rVV10 run on GePtS2Se2 (space group P2/m) (remark: doubtful: the gap is so narrow that the bands may be inverted) finished: hole mass (harmonic mean over directions) = 0.161 m_e
GGA-PBE run on NbMoS2Se2 (space group P3m1), (0001) in-plane biaxial strain of +0.8% finished: density of states within about 0.2 eV of the Fermi level = 0.479 states/eV per atom
GGA-PBEsol run on Mn2AsPS6, 2D form, in-plane ε_xx = ε_yy = +1.5% (remark: doubtful) finished: electron affinity = 4.73 eV
LAK run on MoPtSi (space group I4mm), on the lattice of MoGeSi finished: density of states within about 0.2 eV of the Fermi level = 0.773 states/eV per atom, mean Fermi velocity = 4.205 10⁵ m/s
r2SCAN meta-GGA run on Ta2Nb2CN3 (space group Cm), ε_[100] = +1.5%, uniaxial finished: lattice constant a = 10.55 Å, lattice constant b = 3.103 Å, lattice constant c = 5.427 Å, density = 11.41 g/cm³, mean distance to the nearest neighbour = 2.164 Å, shortest distance from N to its first shell of neighbours = 2.191 Å
GW (G0W0 from PBEsol) run on ordered Cd0.5Zn0.5Te (space group P-4m2) finished: calculated smallest direct gap = 1.637 eV
SevenNet-l3i5 (machine-learned potential) run on La2RuAlO6 (space group P4/mmm) (remark: without LO-TO splitting) finished: top optical phonon = 731 cm⁻¹
MACE-MPA-0 (machine-learned potential) run on scandium nitride (space group P63/mmc), initial structure: P63/mmc finished: volume = 11.4 Å³ per atom [experiment: ScN (Fm-3m): volume = 10.94 Å³/atom (diffraction)]
MEAM (force field) run on MnFe (space group Pm-3m) finished: volume = 12.0 Å³ per atom
GGA-PBEsol run on gamma′-TiCo3, under 8 GPa pressure finished: lattice constant a = 3.497 Å, density = 8.723 g/cm³, mean distance to the nearest neighbour = 2.473 Å, shortest distance from Co to its first shell of neighbours = 2.473 Å, longest distance from Co to its first shell of neighbours = 2.473 Å, change in volume = -4.864 % [experiment: TiCo3 (cubic, Pm-3m) at ambient pressure: a = 3.614 Å]
HSE06@PBE run on HfSiC2 (space group P63mc), (0001) in-plane biaxial strain of -0.8% finished: calculated band gap = 1.83 eV
GLLB-SC run on Cu2InScO4 (space group P-3m1), (11-20) in-plane biaxial strain of +1.5% (remark: doubtful) finished: hole mass (harmonic mean over directions) = 2.731 m_e
optB88-vdW run on zirconium ditelluride (space group P-3m1), (0001) in-plane biaxial strain of +2.25% finished: density of states within about 0.2 eV of the Fermi level = 0.253 states/eV per atom, mean Fermi velocity = 3.591 10⁵ m/s, energy relative to the unstrained cell = 9.023 meV/atom, mean in-plane stress, positive in tension = 1.929 GPa
PBE+SOC run on CsNaH2 (space group R-3m) finished: mean electron mass = 0.47 electron masses
GGA-PBE run on rutile GeO2 (space group P42/mnm), -1% biaxial strain in the (001) plane finished: mean electron mass = 0.24 electron masses
GGA-PBE run on Pt3Zn3AlSn (space group Amm2), at 12 GPa finished: lattice constant a = 4.127 Å, lattice constant b = 7.122 Å, lattice constant c = 8.067 Å, density = 12.98 g/cm³, mean distance to the nearest neighbour = 2.578 Å, shortest distance from Pt to its first shell of neighbours = 2.504 Å